Calculated properties

Crystal & Symmetry & System & Theory & Remark & Result & expt. \\
\hline
SnGeSSe & Pm & +0.75% shear strain between [010] and [100] & HSE06@PBE & - & calculated E$_g$ (direct) 1.328 eV & - \\
rhombohedral HgZnSeTe & #160 & uniaxially strained by -1% along [0001] & DFT (PBE) & without LO-TO splitting & highest optical phonon frequency at Γ 197 1/cm & - \\
trigonal Sn$_2$S$_3$Se & #156 & at 1 GPa & PBE+D3(BJ) & - & softest optical mode frequency at q = 0 (negative if unstable) 33.69 1/cm & - \\
orthorhombic TiRuIr$_2$O$_8$ & #35 & - & SevenNet-0 (machine-learned potential) & - & shear modulus (VRH average) 65.23 GPa; polycrystalline Young's modulus (Hill) 179.2 GPa; ν$_H$ 0.374; polycrystalline longitudinal elastic wave velocity v$_l$ 6.220 km/s; polycrystalline shear wave velocity 2.791 km/s; Debye temperature derived from elastic moduli 422.3 K & - \\
PbTe2O5 & P21/c & - & DFT (PBEsol) & - & V/N 17.5 Å3/atom & - \\
TlTe & I4/mcm & - & DFT (r2SCAN) & doubtful & electronic density of states near the Fermi level (within about 0.4 eV) 0.224 states/eV per atom & - \\
rhombohedral PbSiC$_2$ & #160 & - & DFT-LDA & - & second-order elastic constant C$_{33}$ 345.3 GPa; second-order elastic constant C$_{44}$ 82.75 GPa & - \\
monoclinic TaNbMo$_2$Ir$_4$Si$_4$ & #6 & -1.6% (001) biaxial strain & DFT (PBEsol) & - & longest Nb–neighbour distance in the first coordination sphere 3.323 Å; perpendicular strain ε$_⊥$ along the (001) normal 1.328 % & - \\
PbMnI4 & R-3m & on the lattice of PbCdI4 & PBE+D3(BJ) & - & softest optical mode frequency at q = 0 (negative if unstable) 14.55 1/cm & - \\
trigonal NiCo$_2$SiGe & #156 & sheared by +2.25% between the [11$\bar{2}$0] and [0001] axes & DFT (PBEsol) & - & electronic density of states near the Fermi level (within about 0.2 eV) 0.778 states/eV per atom; strain energy 1.317 meV/atom; tangential stress 1.584 GPa & - \\
LaPdGa6 & P4/mmm & -3.6% biaxial strain in the (110) plane, other dimensions held & DFT (PBE) & doubtful & strain energy 31.86 meV/atom & - \\
Fe2Co3Ag3 & Pmmm & - & DFT (PBE) & - & electronic density of states near the Fermi level (within about 0.2 eV) 0.824 states/eV per atom; degree of spin polarisation around E$_F$ -65.20 %; maximum spin magnetic moment on a single atom 2.953 μ_B & - \\
orthorhombic GeSiO$_4$ & #65 & +1% (001) biaxial strain & DFT (PBEsol) & - & softest optical mode frequency at q = 0 (negative if unstable) 184.8 1/cm; mean electronic dielectric constant ε$_∞$ 3.910 & - \\
Al2Se3 & R3 & +2.25% biaxial strain in the (0001) plane & PBE+D4 & - & directionally averaged hole effective mass (harmonic mean) 1.303 m0; strain energy 7.168 meV/atom; average of the two in-plane principal stresses (tension taken as positive) 2.010 GPa & - \\
cubic Li$_6$NBr$_3$ & #225 & - & DFT (PBE) & - & V/N 18.3 Å3/atom & volume = 17.59 Å³/atom (diffraction) \\
CdNiSe2 & R3m & +0.8% biaxial strain in the (0001) plane & DFT (r2SCAN) & - & net magnetic moment μ 0.41 Bohr magnetons per atom & - \\
Fe2Co3Pt3 & P4mm & - & PW91 & - & electronic density of states near the Fermi level (within about 0.2 eV) 0.817 states/eV per atom; degree of spin polarisation around E$_F$ -34.73 %; maximum spin magnetic moment on a single atom 2.913 μ_B & - \\
rhombohedral Cd$_5$Hg$_3$S$_7$Se & #160 & uniaxially strained by +3% along [0001] & DFT (PBE) & - & V/N 27.2 Å3/atom & - \\
Ag$_2$H$_6$O$_{10}$SSe & P1 & on the lattice of Na2H6SeSO10 & vdW-DF-C09 & - & calculated E$_g$ (direct) 1.609 eV & - \\
Cd3SSeTe & Imm2 & - & r²SCAN+D4 & - & calculated energy gap 0.98 eV & - \\
Sn3S5Se & P3m1 & - & DFT-LDA & without LO-TO splitting & highest optical phonon frequency at Γ 348 1/cm & - \\
CoIr & P-3m1 & - & SCAN & - & electronic density of states near the Fermi level (within about 0.2 eV) 0.919 states/eV per atom; mean Fermi velocity ⟨v$_F$⟩ 3.706 10⁵ m/s; degree of spin polarisation around E$_F$ -4.97 %; maximum spin magnetic moment on a single atom 1.932 μ_B & - \\
orthorhombic HfTiGe$_2$ & #65 & biaxially strained by +2.25% in the (100) plane, cell otherwise fixed & DFT (PBEsol) & - & mean nearest-neighbour distance 2.664 Å; shortest Hf–neighbor distance in the first coordination shell 2.757 Å; longest Hf–neighbour distance in the first coordination sphere 3.150 Å & - \\
BaSrHf2O6 & P4/mmm & at 3 GPa & DFT (PBE) & - & calculated energy gap 3.66 eV & - \\